Simulation summary

Within MACE-MPA-0 (machine-learned potential), WMo2N3 (P63/mmc) (at 7.5 GPa) is found to have an atomic volume of 9.8 Å³ per atom.

BaSrHfSnO6 (Pmmm) (-0.8% uniaxial strain along [010]) was studied in r²SCAN, where its longest O bond length in the first coordination shell equals 2.070 angstrom and its average strain perpendicular to the loading direction equals 0.202 %.

rhombohedral CeH4La (R-3m, No. 166) was studied in r²SCAN, where its calculated bandgap equals 0.00 eV.

Ge2BiGaTe5 (P3m1) (-1.5% biaxial strain in the (0001) plane) was studied in LDA, where its atomic volume equals 27.2 Å³ per atom.

Within PBEsol, delafossite CuO2Sc (R-3m, No. 166) (remark: doubtful) is found to have a hole eff. mass (directional harmonic avg.) of 0.900 m_e.

Within PBE, orthorhombic C4DyV (Pbam, No. 55) is found to have an E_f of 0.31 eV per atom.

bcc indium metal was studied in PBE, where its atomic volume equals 27.8 Å³ per atom. Experimentally, In (I4/mmm) has a volume of 26.14 Å³/atom (diffraction).

Within r²SCAN, cubic perovskite lanthanum cobaltate (under 5 GPa) (remark: doubtful) is found to have a maximum atom-resolved spin moment of 1.497 μ_B.

cubic GaNi3 (Pm-3m, No. 221) (using the Ni3Si cell parameters) was studied in CHGNet 0.3.0 (machine-learned potential), where its incompressibility equals 257 GPa.

hexagonal Pb3Si3V10 (P-62m, No. 189) was studied in r²SCAN, where its E_f equals 0.06 eV per atom.

hexagonal C3GeSi2 (P6_3mc, No. 186) (using the SnSi2C3 cell parameters) was studied in PET-OMat-S (machine-learned potential), where its G_VRH equals 141.8 GPa, its Hill Young's modulus EH equals 301.2 GPa, its elastic stiffness constant C11 equals 320.9 GPa, its elastic stiffness constant C12 equals 28.17 GPa, its elastic stiffness constant C13 equals 0.46 GPa and its elastic stiffness constant C33 equals 332.3 GPa.

trigonal C2PbSi (P3m1, No. 156) (-2% isotropic strain within the (0001) plane) was studied in PET-OMat-S (machine-learned potential), where its total energy per atom referenced to zero strain equals 11.20 meV/atom and its average in-plane stress (tensile positive) equals -6.105 GPa.

Within PBE, orthorhombic GaMn2Si (Pmn2_1, No. 31) (spin-unpolarized) is found to have a density of electronic states g(E) within roughly 0.2 eV on either side of the Fermi level of 1.443 states/eV per atom and an energy difference ΔE with respect to the ferromagnetically initialised state of 114.9 meV per Mn atom.

A 2D form of GaIn3SSe3 (in-plane εxx = εyy = -1.2%) was studied in r²SCAN, where its electron effective mass m* equals 0.25 m_e.

Within PBE, ScAlO3 perovskite (Pnma) (-1.2% biaxial strain in the (001) plane) is found to have a longest Al bond length in the first coordination shell of 1.916 angstrom and a lattice strain Δd/d0 of the (001) planes of 0.827 %.

Ti4CN3 (Pmmm) was studied in MACE-MPA-0 (machine-learned potential), where its E_f equals -1.59 eV per atom.

rock-salt GeS (Fm-3m) was studied in WC, where its E_f equals -0.37 eV per atom. In the lab, GeS (Pnma) shows a formation enthalpy of -69 kJ/mol, or -0.358 eV/atom (298 K).

Within WC, B2 NiMn (Pm-3m) is found to have a density of electronic states g(E) within roughly 0.2 eV on either side of the Fermi level of 0.759 states/eV per atom, a spin polarization ratio near the Fermi energy of -66.25 % and a maximum atom-resolved spin moment of 3.358 μ_B.

A 2D form of Se3TeW2 (-1.5% in-plane uniaxial strain perpendicular to the shortest lattice vector) was studied in PET-OMat-S (machine-learned potential), where its total energy per atom referenced to zero strain equals 2.343 meV/atom and its 2D uniaxial stress σ (positive in tension) equals -1.516 N/m.

orthorhombic CdO4PbZn (Pmma, No. 51) was studied in r²SCAN, where its calculated bandgap equals 0.35 eV.

Ba2RuSnO6 (Fm-3m) was studied in MACE-MPA-0 (machine-learned potential), where its G_VRH equals 69.10 GPa, its Hill Young's modulus EH equals 175.9 GPa, its Poisson's ratio (Voigt–Reuss–Hill average) equals 0.273, its speed of sound (longitudinal, polycrystalline) equals 5.667 km s⁻¹, its transverse elastic wave velocity in the polycrystal equals 3.165 km s⁻¹ and its θD from elastic constants equals 433.1 K.

Within PBEsol, Pb2HfTiO6 (Amm2) is found to have an a-axis length of 4.017 angstrom, a unit-cell parameter b of 7.986 angstrom, a c-axis length of 8.303 angstrom, a crystal density of 9.186 g/cm3, a mean NN distance of 2.036 angstrom and a shortest Pb–X distance (X any atom) of 2.444 angstrom.

Within LDA, cubic tungstia (Pm-3m, No. 221) is found to have a calculated bandgap of 0.51 eV. In the lab, WO3 (P21/c) shows a band gap of 2.8 eV (n-type).

Within SevenNet-l3i5 (machine-learned potential), orthorhombic O4PtRu (Cmmm, No. 65) is found to have a softest optical mode frequency at q = 0 (negative if unstable) of 123.9 cm-1.

Within PBEsol, delta-WN (P-6m2) (-0.5% uniaxial strain along [1-100]) is found to have an atomic volume of 10.1 Å³ per atom. Experimentally, unstrained WN (P-6m2) has a volume of 10.23 Å³/atom (diffraction).

ZnAl2P2I2 (C2) (-2% biaxial strain in the (001) plane) was studied in PBE, where its hole eff. mass (directional harmonic avg.) equals 0.704 m_e, its total energy per atom referenced to zero strain equals 5.568 meV/atom and its average in-plane stress (tensile positive) equals -1.556 GPa.

MgCu4Sn (F-43m) (at 4 GPa) was studied in RPBE+D3, where its atomic volume equals 13.9 Å³ per atom.

A 2D form of BiGeSbTe4 (+3% uniaxial strain along the shortest lattice vector, other dimensions fixed) was studied in PBE, where its EA equals 4.46 eV.

Within revPBE, a 2D form of platinic oxide is found to have an electron effective mass m* of 1.70 m_e.

Within PBE, monoclinic O7Si2SnZn (C2, No. 5) is found to have an electron effective mass m* of 0.37 m_e.

Within rev-vdW-DF2, monoclinic Ge4SSe2Te (Pm, No. 6) (sheared by +1.12% between the [100] and [010] axes) is found to have a mean NN distance of 2.557 angstrom, a minimum first-shell distance around Se of 2.579 angstrom and a longest Se bond length in the first coordination shell of 2.620 angstrom.

Within PET-OMat-S (machine-learned potential), MnFe2Ni3 (P4/mmm) (-0.8% biaxial strain in the (001) plane) is found to have an atomic volume of 11.2 Å³ per atom.